Simulation summary

Crystal & Space group & Case & experiment & Functional & Remark & Result \\
\hline
tetragonal Ba$_{2}$IrO$_{4}$ & I4/mmm & (001) plane strained biaxially by -1% & - & HISS+SOC & - & volume 14.9 Å³/atom \\
orthorhombic TiCuNi$_{3}$Al & Amm2 & - & - & PBEsol & - & energy of formation -0.40 eV/atom \\
orthorhombic Fe$_{2}$CoPt$_{2}$Ni$_{3}$ & Pmmm & under uniaxial strain of -0.75% in the [100] direction & - & PBEsol & - & net moment 1.29 μB/atom \\
Mn1 O6 Sr2 W1 & P2$_{1}$/c & +0.8% biaxial strain in the (100) plane & unstrained Mn1 O6 Sr2 W1 (P21/c): ordered moment 4.54 μB (for Mn, 2.4 K, neutron powder diffraction) & PBEsol0 & not the ground state & largest spin moment on one atom 4.409 μB \\
CeMg2Si2-type BaPd$_{2}$As$_{2}$ & - & at a pressure of 3 GPa & - & HSE06 & - & density of states within about 0.2 eV of the Fermi level 0.204 states/eV per atom \\
tetragonal Ta$_{5}$Nb$_{4}$ & I4/mmm & under uniaxial strain of -1.5% in the [001] direction & - & r2SCAN & - & calculated band gap 0.00 eV \\
orthorhombic Mg$_{2}$CuScS$_{4}$ & Amm2 & - & - & DD-RSH-CAM & - & calculated band gap 2.38 eV \\
trigonal BeMn$_{2}$Se$_{2}$Te & P3m1 & - & - & PBEsol & not the ground state & bulk modulus 52 GPa \\
tetragonal Fe$_{3}$Co$_{4}$Si & I4/mmm & - & - & PBEsol & - & volume 10.8 Å³/atom \\
hexagonal Mn$_{3}$Sn & P6$_{3}$/mmc & [0001], [1$\bar{1}$00] shear strain component = +3.6% & - & LDA & - & net moment 1.08 μB/atom \\
trigonal Y$_{2}$CuInO$_{5}$ & P3m1 & - & - & r²SCAN+rVV10 & - & density 5.924 g/cm³; mean distance to the nearest neighbour 2.168 Å; lattice constant a 3.447 Å; lattice constant c 11.88 Å; mean distance from the Y site to its 3 nearest neighbours 2.136 Å \\
rhombohedral In$_{2}$S$_{3}$ & R$\bar{3}$c & under uniaxial strain of -0.5% in the [11$\bar{2}$0] direction & - & r2SCAN & - & hole mass (harmonic mean over directions) 0.711 m_e; energy relative to the unstrained cell 0.156 meV/atom; uniaxial stress, positive in tension -0.415 GPa \\
tetragonal Sc$_{3}$RhCo$_{2}$ & I4/mmm & - & - & BEEF-vdW & - & density of states within about 0.4 eV of the Fermi level 0.493 states/eV per atom; spin polarisation near the Fermi level 11.32 %; largest spin moment on one atom 0.640 μB \\
triclinic Mg$_{4}$ZnSSe$_{4}$ & P1 & under uniaxial strain of -3% in the [001] direction & - & HSE06 & - & mean electron mass 0.20 m_e \\
rhombohedral Y$_{3}$Sc$_{3}$Ga$_{2}$N$_{8}$ & R3m & - & - & HSE06 & - & energy of formation -1.40 eV/atom \\
orthorhombic TaGe & Cmmm & - & - & PBEsol & - & density of states within about 0.4 eV of the Fermi level 0.820 states/eV per atom \\
moncheite (PtTe$_{2}$) & - & - & volume 24.43 Å³/atom (diffraction) & LDA & - & volume 23.9 Å³/atom \\
hexagonal SnSSe & P6$_{3}$mc & - & - & LDA & - & mean electron mass 0.30 m_e \\
cubic Rb$_{2}$NaSmCl$_{6}$ & Fm$\bar{3}$m & - & - & SCAN+rVV10 & - & volume 29.8 Å³/atom \\
monoclinic MgCd$_{2}$Zn$_{6}$ & C2/m & - & - & r2SCAN & - & density 6.950 g/cm³; mean distance to the nearest neighbour 2.651 Å; lattice constant a 7.499 Å; lattice constant b 4.976 Å; lattice constant c 8.455 Å; β of the conventional cell 103.7 ° \\
trigonal MgRh$_{2}$Zn$_{3}$Si$_{2}$ & P3m1 & - & - & LDA & - & calculated band gap 0.00 eV \\
HfN & P63/mmc & -0.75% uniaxial strain along [0001] & unstrained HfN (Fm-3m): density 13840 kg/m³ & r2SCAN & - & lattice constant a 3.148 Å; lattice constant c 5.386 Å; density 13.83 g/cm³; mean distance to the nearest neighbour 2.262 Å; shortest distance from Hf to its first shell of neighbours 2.262 Å; longest distance from Hf to its first shell of neighbours 2.262 Å \\
K4LiCuAsBi & Cm & - & - & HSE06 & - & volume 32.6 Å³/atom \\
CsGeTaS5 & P-1 & +1.2% biaxial strain in the (001) plane & - & r2SCAN & doubtful & hole mass (harmonic mean over directions) 2.852 m_e \\
cubic perovskite SrFeO3 & Pm-3m & +1% biaxial strain in the (111) plane & SrFeO3 (Pm-3m): band gap 0.0 eV (film, ellipsometry) & HSE06 & - & calculated band gap 0.00 eV \\
tetragonal CaSO$_{4}$ & I4$_{1}$/a & - & - & PBEsol+D3(BJ) & - & mean electron mass 1.17 m_e \\
trigonal VTi$_{4}$S$_{6}$Se$_{4}$ & P3m1 & - & - & HSE06 & - & calculated band gap 0.00 eV \\
LaPb2TaO6 & I4/m & - & - & HSE06 & doubtful: it includes the strain energy of another functional's geometry & energy of formation -2.33 eV/atom \\
monoclinic FeCo$_{3}$B$_{4}$ & Pm & - & - & r2SCAN & - & density of states within about 0.2 eV of the Fermi level 0.320 states/eV per atom; spin polarisation near the Fermi level -44.92 %; largest spin moment on one atom 1.514 μB \\
monoclinic Fe$_{2}$Co$_{2}$Pt$_{5}$Au$_{3}$ & Cm & - & - & PBEsol & - & density of states within about 0.4 eV of the Fermi level 0.859 states/eV per atom; spin polarisation near the Fermi level -50.75 %; largest spin moment on one atom 3.104 μB \\
trigonal MnCo$_{3}$Ga$_{2}$ & P$\bar{3}$m1 & +2.4% [1$\bar{1}$00] uniaxial strain, lateral dimensions fixed & - & PBEsol & - & density of states within about 0.4 eV of the Fermi level 0.681 states/eV per atom; largest spin moment on one atom 2.851 μB; energy relative to the unstrained cell 6.819 meV/atom; uniaxial stress, positive in tension 7.811 GPa \\
HgSnS & Cmcm & at 1 GPa & - & HSE06 & - & calculated band gap 0.00 eV \\